First-principles data

MnTiF6 [R-3] by DFT (r2SCAN) (remark: doubtful) => calculated energy gap 1.8 eV
Au2F7Zn2 [C2/m, No. 12] by DFT (r2SCAN) => calculated energy gap 0.0 eV
Hg6Mg2S5Se3 [P3m1, No. 156] by vdW-DF2 => calculated energy gap 0.0 eV
Y2CoAgO6 [R-3] by DFT (PBEsol) (remark: doubtful) => calculated energy gap 0.0 eV
Al3Co2W3 [P-62m, No. 189], in the Ti3Co2Al3 lattice by PBEsol+SOC => calculated energy gap 0.0 eV
Ge3Pb4Sn [Cmm2, No. 35], +3% biaxial strain parallel to (100) by hybrid DFT (HSE06) => calculated energy gap 0.0 eV
CoO6TiY2 [R-3, No. 148] by PBEsol+SOC (remark: doubtful) => calculated energy gap 0.0 eV
CoTa2W2 [I4/mmm, No. 139] by PBEsol+DMFT (remark: not the ground state) => calculated energy gap 0.0 eV
Bi3LuMo4N12 [C2, No. 5] by DFT (PBEsol) => calculated energy gap 1.0 eV
CsMg3ZnPAs2 [Pmm2], -0.5% biaxial strain in the (010) plane by GW (G0W0@r2SCAN) => calculated energy gap 2.0 eV
CrF6Mg [R-3, No. 148] by hybrid DFT (HSE06) (remark: doubtful) => calculated energy gap 3.0 eV
AsCuEu [P4/nmm, No. 129] by hybrid DFT (HSE06) => calculated energy gap 0.0 eV; vs observed: AsCuEu (hexagonal BeZrSi-type, P63/mmc): band gap 0 eV (metallic, no gap)